Simulation summary

B2Be3O11Sc2Sr2 in I-4m2 was studied in r²SCAN, where its formation energy from the elements equals -3.06 eV per atom.

PtSi in P213 was studied in r²SCAN, where its formation energy from the elements equals -0.45 eV per atom. Measurements on PtSi (Pnma) find a formation enthalpy of -120 kJ/mol (298.15 K).